{"formula": "Ca3NiCu8", "sg": "R-3m", "xc": "r²SCAN", "V/N [Å^3/atom]": 15.6}
{"formula": "NaRaCuF6", "sg": "P312, no. 149", "xc": "r²SCAN", "V/N [Å^3/atom]": 16.6}
{"formula": "Pd4Zn3Si", "sg": "I4/mmm, no. 139", "xc": "r²SCAN", "V/N [Å^3/atom]": 13.8}
{"formula": "RhNb4S8", "sg": "P6_3/mmc, no. 194", "xc": "r²SCAN", "V/N [Å^3/atom]": 17.9}
{"formula": "Ba2DyNpO6", "sg": "C2/m", "xc": "r²SCAN", "V/N [Å^3/atom]": 16.4}
{"formula": "Tl2SeS4", "sg": "C2/m, no. 12", "xc": "r2SCAN+rVV10", "V/N [Å^3/atom]": 24.8}
{"formula": "As2O5", "sg": "P212121", "experiment": "volume 12.07 Å³/atom (diffraction)", "xc": "r²SCAN", "V/N [Å^3/atom]": 12.2}
{"formula": "CuGaCrO4", "sg": "P4_122, no. 91", "xc": "r2SCAN+U", "V/N [Å^3/atom]": 10.2}